B20 MnGe: theory against experiment

Lattice constant a: calculated: r2SCAN meta-GGA 4.8 Å; DFT (PBE) 4.759 Å; DFT-LDA 4.592 Å; DFT (PBEsol) 4.682 Å | experiment: 4.795 Å (B20 (FeSi type), X-ray powder diffraction); 4.78 Å (cubic B20, 1.8 K, neutron powder diffraction); 4.795 Å (cubic B20, 300 K, synchrotron powder X-ray diffraction)
Bulk modulus: calculated: r2SCAN meta-GGA 78 GPa; DFT (PBEsol) 142 GPa | experiment: 106 GPa (cubic B20, powder, neutron diffraction under pressure)
Net moment: calculated: RPBE 0.656 μB/atom; rMS-RPBEl 1.026 μB/atom; SCAN 1.059 μB/atom; HISS 1.962 μB/atom; WC 0.993 μB/atom; r2SCAN+rVV10 1.206 μB/atom; r2SCAN meta-GGA 1.107 μB/atom; DFT (PBEsol) 0.934 μB/atom; rev-vdW-DF2 0.967 μB/atom; DFT (PBE) 1.002 μB/atom; HSE06 hybrid DFT 1.361 μB/atom; MS1 1.191 μB/atom; AM05 0.945 μB/atom; DFT-LDA 0.994 μB/atom | experiment: 1 μB (saturation moment per atom, cubic B20 (FeSi type), ceramic, high-field magnetisation); 0.95 μB (saturation moment per atom, B20, in a saturating field, 5 K, approximate; field-induced technical saturation above about 13 T, helimagnet, magnetization curves)